We ran r2SCAN+D3(BJ) on Ge3N4 in I-43d and found that its orientationally averaged electronic relative permittivity εr,∞ is 5.274, its polarization-averaged long-wavelength refractive index is 2.296 and its double refraction (ne − no) is 0.000. Measurements on Ge3N4 (Fd-3m) find a refractive index of 2.4 (Brillouin scattering combined with laser ultrasonics).